First-principles data

[rVV10] Ti6Ga2BC in Fm-3m, cubic: calculated Eg = 0.00 eV
[HSE06] Al7P2As3Sb2 in R3m, rhombohedral, +1.5% biaxial strain in the (10-10) plane: calculated Eg = 0.78 eV
[HSEsol] Pt4Pd3Si in I4/mmm, tetragonal, +2.25% shear strain between [110] and [001]: calculated Eg = 0.00 eV
[HSE12s] Heusler VNi2Ga: calculated Eg = 0.00 eV
[r2SCAN] ZnRh2 in Fd-3m: calculated Eg = 0.00 eV
[HSEsol] CaPd3B in P4mm, tetragonal: calculated Eg = 0.00 eV
[TPSSh] YVO4 in I41/amd: calculated Eg = 3.92 eV [measured: band gap 3.7 eV (host lattice of activated phosphor)]
[GW (G0W0@r2SCAN)] LaAuS2 in C2/m, monoclinic: calculated Eg = 2.69 eV
[HSE06] Sc2ZrZnN in P4/mmm, tetragonal: calculated Eg = 0.00 eV
[HSE06] TaIrGe in F-43m, -1% biaxial strain in the (110) plane: calculated Eg = 1.57 eV [measured: unstrained TaIrGe (cubic half-Heusler (LiAlSi-type), F-43m): band gap 1.64 eV (ceramic, 300 K, UV-vis diffuse reflectance)]
[LDA] K2ThSnS4 in P2/m, monoclinic, on the lattice of Tl2ThSnS4: calculated Eg = 1.33 eV
[PBEsol+D3(BJ)] SrBaNI in P-6m2, hexagonal: calculated Eg = 1.56 eV
[PBEsol] InB4P4Sb in I-4, tetragonal, on the lattice of GaB4P4Sb: calculated Eg = 0.95 eV
[HSEsol] Lu2AlSi2 in Immm: calculated Eg = 0.00 eV
[r2SCAN] GaAl2P2As in P3m1, trigonal, +1% uniaxial strain along [11-20]: calculated Eg = 1.67 eV
[HISS] AuAgCu2 in P4/mmm, tetragonal: calculated Eg = 0.00 eV
[r2SCAN] Hf2ZnGa in Amm2, orthorhombic: calculated Eg = 0.00 eV
[BEEF-vdW] BaAu2HfSe3S in P1, triclinic: calculated Eg = 1.57 eV
[HSE06] CdZn4S4Se in R3m, rhombohedral: calculated Eg = 1.82 eV
[vdW-DF3-opt2] Cs2MgGeCl6 in Fm-3m, cubic: calculated Eg = 3.11 eV
[LDA] Cu3AsS2Se2 in C2, monoclinic: calculated Eg = 0.00 eV
[r2SCAN-L] CaLaPdCu in F-43m, cubic: calculated Eg = 0.00 eV
[GW (G0W0@HSE06)] hafnon (hafnium silicate): calculated Eg = 8.31 eV [measured: HfSiO4 (amorphous): band gap 6.0 eV]
[optB88-vdW] MgAl2O4 spinel in Fd-3m, -2.4% biaxial strain in the (111) plane: calculated Eg = 5.80 eV
[HSE06] BaCd2 in P6/mmm (remark: doubtful: it relaxed to a cell whose proportions differ from the given one's by over 8%): calculated Eg = 0.00 eV
[HSE06] FrK2H3 in P-3m1, trigonal: calculated Eg = 3.32 eV
[DD-PBE0] CaHOBr in P63mc, hexagonal: calculated Eg = 7.09 eV
[HSE06] zinc-blende lead sulfide: calculated Eg = 1.30 eV [measured: PbS (Fm-3m): band gap 0.4 eV (bulk)]
[HSE06] GaP in P42/mnm: calculated Eg = 1.88 eV [measured: GaP (phase not stated): band gap 2.3 eV (indirect, approximate)]
[MS-B86bl] GaTe in Cm: calculated Eg = 0.28 eV [measured: GaTe (layered, C2/m): band gap 1.8 eV (0 K)]
[HSE06] In3GaN3Sb in R3m: calculated Eg = 0.00 eV
[r2SCAN+rVV10] TaNi6In in P-6m2, hexagonal: calculated Eg = 0.00 eV